In experiments on WTe2 (1T' monolayer, Pmn21), the band gap is 0.06 eV (monolayer, film, doped, ARPES). With r2SCAN+rVV10, we obtain for WTe2 in P6_3/mmc, No. 194 a calculated bandgap energy of 0.00 eV.

Calculations on Cd3Zn2Se3Te2 in Cm (-2.25% uniaxial strain along [100], other dimensions held) with GW (G₀W₀@PBEsol) yield a calculated bandgap energy of 1.26 eV.

Calculations on AuS2Br in C222_1, No. 20 with DD-r2SCANH yield a calculated bandgap energy of 1.73 eV.

With vdW-DF2, we obtain for TiPdNiAl in P-6m2 a calculated bandgap energy of 0.00 eV.

Calculations on C2As2F12N2Te4 in P2_1/c, No. 14 (4 GPa) with HISS yield a calculated bandgap energy of 2.01 eV.

With LDA, we obtain for Au4Sr3BaSi4 in C2/m, No. 12 a calculated bandgap energy of 0.00 eV.

Calculations on CuCN in P6mm, No. 183 (using the AuCN cell parameters) with HSE06+D3 (remark: doubtful: two programs disagree under rev-vdW-DF2) yield a calculated bandgap energy of 3.10 eV.

Calculations on CoSnBr6 in R-3 with GW (G₀W₀@r2SCAN) yield a calculated bandgap energy of 1.67 eV.